Computed values

Calculations on SrMgCoGa2 (space group P4/mmm) with WC (remark: doubtful) yield a largest single-site spin moment (m_max) of 0.006 Bohr magnetons.

Calculations on orthorhombic Pd₃Se (palladium selenide) (space group Cmcm) with r2SCAN meta-GGA yield a calculated density of 9.923 g/cm³, a nearest-neighbor distance averaged over all atoms of 2.437 Å, an a of 7.686 Å, a unit-cell parameter b of 5.583 Å, a cell length c of 6.212 Å and a mean separation ⟨d⟩ between selenium and its 6 closest neighbors of 2.450 Å.

Calculations on trigonal ordered HfZrCSe₀.₅S₀.₅ (space group P3m1) (2 + 2 superlattice) with HSE06 hybrid DFT yield an average DOS within approximately ±0.4 eV of the Fermi level of 0.161 states/eV per atom.

Calculations on monoclinic MnRuAs₄ (manganese ruthenium arsenide) (space group P2/m) with HSE06 hybrid DFT yield an average DOS within approximately ±0.4 eV of the Fermi level of 0.201 states/eV per atom, a spin polarization ratio near the Fermi energy of -35.32 % and a largest single-site spin moment (m_max) of 3.177 Bohr magnetons.

Calculations on tetragonal B1 La1 N1 Rh1 (space group P4/nmm) with rev-vdW-DF2 yield an atomic volume of 14.0 A^3/atom.

With r2SCAN meta-GGA, we obtain for orthorhombic SrYLuH₈ (strontium yttrium lutetium hydride) (space group Pmmm) (1 + 1 superlattice) an atomic volume of 14.2 A^3/atom.

In the lab, Nb3Rh (Pm-3n) shows a volume of 16.73 Å³/atom (diffraction). Calculations on A15 Nb₃Rh with DFT (PBEsol) yield an atomic volume of 16.7 A^3/atom.

With PBEsol+D3, we obtain for Mg3ZnS4 (space group P-43m) an atomic volume of 21.2 A^3/atom.